rhombohedral perovskite potassium niobium oxide was studied in PBE (remark: doubtful), where its electron band mass equals 0.92 mₑ.

Ca1 Ga1 H1 Si1 in P3m1 ((0001) in-plane biaxial strain of -1.5%) was studied in PBEsol on HSE06 bands + SOC, where its one-third of the trace of the electron mobility tensor at 300 K equals 316.4 cm2/V·s, its directionally averaged electron mobility in the plane of the applied strain at T = 300 K equals 372.4 cm2/V·s, its electron mobility perpendicular to the strained plane at 300 K equals 204.5 cm2/V·s, its hole mobility μ_h at 300 K (averaged over directions) equals 369.8 cm2/V·s, its average hole drift mobility in the plane of strain at 300 K equals 401.3 cm2/V·s and its component of the hole mobility tensor normal to the strained plane at 300 K equals 306.9 cm2/V·s.

YSi2 (yttrium disilicide) in R-3m (constrained to the CaSi2 lattice) was studied in PBEsol, where its electrical resistivity at 300 K equals 17.3 μΩ·cm. In experiments on unstrained YSi2 (phase not stated), the resistivity is 69 μΩ cm (298 K).

Within AM05+SOC, Hf1 Pt1 Si1 in F-43m is found to have a heat of formation of -1.03 eV per atom.

cristobalite-type boron phosphate in I-4 ((110) in-plane biaxial strain of +1%) was studied in PBEsol+D3, where its volume equals 10.1 Å³/atom. Experiment gives unstrained BPO4 (I-4) a volume of 10.38 Å³/atom (diffraction).

CsCl-type IrGa in Pm-3m was studied in LDA, where its heat of formation equals -0.41 eV per atom. When it is measured, the formation enthalpy is -86.6 kJ/mol (give or take 0.019, by direct synthesis calorimetry).

B20 ruthenium monosilicide was studied in revPBE, where its theoretical E_g^dir equals 0.339 eV. Experiment gives RuSi (P213) a band gap of 0.26 eV (electrical transport).

CdCl2 (cadmium(II) chloride) in Pnnm (constrained to the CaCl2 lattice) was studied in PET-OMAD-S (machine-learned potential), where its polycrystalline shear modulus in the Voigt-Reuss-Hill approximation equals 7.11 GPa, its Young's modulus (Voigt–Reuss–Hill average) equals 18.52 GPa, its VRH Poisson's ratio equals 0.302, its speed of sound (longitudinal, polycrystalline) equals 2.616 km/s, its polycrystalline shear wave velocity equals 1.394 km/s and its θ_D^el equals 153.2 K.

rock-salt silicon carbide was studied in PBE, where its volume equals 8.3 Å³/atom. When SiC (R3m) is measured, the volume is 10.33 Å³/atom (diffraction).

Within PBEsol, Ge2 Ti1 V1 in P4/mmm is found to have a lowest zone-centre optic mode frequency (negative when imaginary) of 74.17 cm⁻¹.

PtS in P42/mmc (at 5 GPa) was studied in PBE, where its volume equals 18.3 Å³/atom. In the lab, PtS (P42/mmc) at ambient pressure shows a volume of 18.36 Å³/atom (diffraction).

macedonite (PTO) (at a pressure of 5 GPa) was studied in LDA, where its hole eff. mass (directional harmonic avg.) equals 0.402 mₑ.

Within r2SCAN, Hg1 O2 Sr1 in R-3m ((0001) in-plane biaxial strain of -0.75%) is found to have a strain perpendicular to the (0001) plane of 0.401 %.

Cd1 Li1 P1 in F-43m (constrained to the LiZnP lattice) was studied in B3LYP, where its theoretical E_g^dir equals 2.567 eV. Experiment gives unstrained Cd1 Li1 P1 (half-Heusler, F-43m) a band gap of 1.3 eV.

TaMo3N4 in P-6m2 was studied in PBEsol, where its density ρ equals 10.87 g/cm^3, its mean distance to the closest neighbouring atom equals 2.162 Å, its a equals 2.857 Å, its lattice parameter c equals 11.34 Å and its mean distance between the tantalum site and the 6 closest atoms equals 2.173 Å.

Within PBEsol, SnS2 (tin(IV) sulfide) in I-42d is found to have a density ρ of 3.680 g/cm^3, a mean distance to the closest neighbouring atom of 2.411 Å, a lattice parameter c of 10.02 Å and a mean distance between the tin site and the 4 closest atoms of 2.411 Å. Experiment gives SnS2 (hexagonal, P-3m1) a density of 4.5 g/cm³.

Within PBEsol+D3, wurtzite zinc sulphide in P6_3mc ((0001) in-plane biaxial strain of -2%) is found to have an electron band mass of 0.18 mₑ. Experimentally, unstrained ZnS (P63mc) has an electron mass of 0.28 m_e (experimental value quoted from Madelung's 1992 compilation).

Mg1 Sn1 Zn1 in F-43m was studied in PBEsol (remark: without LO-TO splitting), where its highest Γ-point phonon frequency equals 200 cm⁻¹.

Within MEAM (force field), body-centered cubic lithium metal ((001) in-plane biaxial strain of -1.6%) is found to have a strain energy of 0.617 meV per atom and an avg. in-plane stress (+ = tension) of 0.005 GPa.

Within PBE, cubic Laves phase ZrW2 ((110) in-plane biaxial strain of +0.5%) is found to have a density of states within about 0.2 eV of the Fermi energy of 0.462 states/eV per atom.

Within PBEsol, rutile germania ((001) in-plane biaxial strain of +1%) is found to have a volume of 9.5 Å³/atom. When unstrained GeO2 (P42/mnm) is measured, the volume is 9.23 Å³/atom (diffraction).

c-boron arsenide (at a pressure of 10 GPa) was studied in PBEsol, where its electron band mass equals 0.28 mₑ.

Within PET-OMat-S (machine-learned potential), Ge1 S1 Se1 Sn1 in R3m (remark: without LO-TO splitting) is found to have a highest Γ-point phonon frequency of 223 cm⁻¹.

Within PET-OMat-S (machine-learned potential), NaN3 (sodium azide) in R-3m is found to have a volume of 15.2 Å³/atom.